DFT (PBEsol) run on Sr2V2O7 (space group C2/m) finished: volume = 16.2 Å³/atom; vs experimental value: Sr2V2O7 (P41): volume 14.50 Å³/atom (diffraction)
r2SCAN+SOC run on tetragonal RuTa2Ti (space group I4/mmm) finished: volume = 16.4 Å³/atom
DFT (r2SCAN) run on ScAl5N6 (space group P-4m2), +1.6% biaxial strain in the (110) plane finished: volume = 11.2 Å³/atom
r2SCAN+D3(BJ) run on cubic BeO2 (space group Pa-3) finished: volume = 6.5 Å³/atom
DFT (PBEsol) run on Mg3NSb (space group Pm-3m), at 2 GPa finished: volume = 16.0 Å³/atom
DFT (PBEsol) run on orthorhombic SnZnCu2Se2S2 (space group Cmm2) finished: volume = 21.0 Å³/atom
N12 run on monoclinic AgBO2 (space group C2/m) finished: volume = 12.4 Å³/atom
rVV10 run on AsF4 (space group P1), at 4.5 GPa finished: volume = 12.0 Å³/atom